DFT results

| formula | symmetry | system | measured | functional | remark | result |
|---|---|---|---|---|---|---|
| ZrTaGe2 | Immm | - | - | PET-OMat-S (machine-learned potential) | - | volume 18.2 Å³/atom |
| tetragonal gamma-lithium aluminium oxide | - | (001) biaxial strain, ε = +1.6% | - | DFT-LDA | - | mean electron mass 0.48 m_e |
| indium gallium aluminum phosphide In$_{2}$GaAlP$_{4}$ | Cm | - | - | DFT (PBEsol) | - | calculated smallest direct gap 1.132 eV |
| cadmium monosulfide (CdS) | P3m1 | (0001) biaxial strain, ε = -1.5% | - | Stillinger-Weber (force field) | - | energy relative to the unstrained cell 4.959 meV/atom; mean in-plane stress, positive in tension -2.179 GPa |
| Ag-In-Au compound AgIn$_{2}$Au | Cmmm | - | - | DFT (PBE) | - | density of states within about 0.2 eV of the Fermi level 0.347 states/eV per atom; mean Fermi velocity 9.792 10⁵ m/s |
| ordered Ge$_{1.5}$Si$_{1.5}$N$_{4}$ | Cc | - | - | DFT (PBE) | - | shortest distance from Si to its first shell of neighbours 1.729 Å; longest distance from Si to its first shell of neighbours 1.777 Å |
| CsCl-type RuAl | - | - | density 7.95 g/cm³ (B2), a = 2.992 Å (quoted from Fleischer et al.) | DFT (PBE) | - | density 7.850 g/cm³; mean distance to the nearest neighbour 2.601 Å; lattice constant a 3.003 Å; mean distance from the Ru site to its 8 nearest neighbours 2.601 Å |
| tungsten(IV) oxide (WO$_{2}$) | R3m | - | WO2 (P21/c): volume 11.09 Å³/atom (diffraction) | rev-vdW-DF2 | - | volume 11.6 Å³/atom |
| Ba4AlGa3Si4H4 | P3m1 | - | - | DFT (PBEsol) | - | lowest optical phonon at the zone centre (negative if imaginary) 83.40 cm⁻¹ |
| indium scandium oxide In$_{3}$ScO$_{6}$ | R3 | - | - | DFT (PBE) | - | density 6.242 g/cm³; mean distance to the nearest neighbour 2.124 Å; lattice constant a 5.518 Å; lattice constant c 14.69 Å; mean distance from the Sc site to its 6 nearest neighbours 2.148 Å |
| ordered In$_{0.75}$Ga$_{0.25}$Sb | Cm | - | - | AM05 | doubtful: it includes the strain energy of another functional's geometry | energy of formation -0.07 eV/atom |
| vacancy-ordered double perovskite potassium hexachlorotitanate(IV) | - | - | volume 26.08 Å³/atom (diffraction) | PET-OMAD-S (machine-learned potential) | - | volume 25.6 Å³/atom |
| zinc thioindate (ZnIn$_{2}$S$_{4}$) | - | 2D sheet | - | revPBE | doubtful | work function 4.25 eV |
| Co-Ni-Cu compound CoNi$_{2}$Cu$_{4}$ | Imm2 | under uniaxial strain of +2.25% in the [010] direction | - | DFT (PBE) | - | longest distance from Co to its first shell of neighbours 2.572 Å; mean transverse strain -0.811 % |
| Zr$_{3}$Si$_{3}$N$_{8}$ | R3 | (0001) biaxial strain, ε = -3% | - | DFT (PBE) | - | calculated band gap 2.64 eV |
| cadmium tin telluride Cd$_{3}$SnTe$_{4}$ | P4/mmm | in the unit cell of Pb$_{3}$SnTe$_{4}$ | - | DFT (PBE) | doubtful | density of states within about 0.2 eV of the Fermi level 0.337 states/eV per atom |
| anti-Ruddlesden-Popper Sr$_{4}$P$_{2}$O | I4/mmm | +4.5% biaxial (001) strain at constant perpendicular cell length | - | DFT (PBE) | - | mean distance to the nearest neighbour 2.758 Å; shortest distance from P to its first shell of neighbours 3.051 Å; longest distance from P to its first shell of neighbours 3.628 Å |
| TaWMoN3 | R3 | -1.5% biaxial strain in the (0001) plane | - | PET-MAD-S 1.6 (machine-learned potential) | - | lowest optical phonon at the zone centre (negative if imaginary) 162.1 cm⁻¹ |
| lead cadmium telluride PbCdTe$_{2}$ | R$\bar{3}$m | under uniaxial strain of +1.2% in the [0001] direction | - | r2SCAN meta-GGA | - | lattice constant a 4.443 Å; lattice constant c 22.11 Å; density 7.576 g/cm³; mean distance to the nearest neighbour 3.114 Å; shortest distance from Te to its first shell of neighbours 3.067 Å; longest distance from Te to its first shell of neighbours 3.255 Å |
| indium sodium oxide In$_{3}$Na$_{5}$O$_{4}$ | Pmm2 | under uniaxial strain of -0.5% in the [010] direction | - | MACE-MPA-0 (machine-learned potential) | - | volume 18.2 Å³/atom |
| ordered Ge$_{0.125}$Si$_{0.875}$ | P$\bar{4}$m2 | (001) biaxial strain, ε = -3% | - | DFT (PBE) | - | strain normal to the (001) plane 2.213 % |
| ideal β-cristobalite germanium(IV) oxide | - | - | - | r2SCAN meta-GGA | doubtful | hole mass (harmonic mean over directions) 1.954 m_e |
| H$_{2}$FeO$_{2}$ | - | 2D sheet, in-plane ε$_{xx}$ = ε$_{yy}$ = -1% | - | HSE06 hybrid DFT | - | calculated band gap 1.39 eV |
| SbVS$_{4}$ | P3m1 | (0001) biaxial strain, ε = -1% | - | PBE+D3(BJ) | - | calculated band gap 0.00 eV |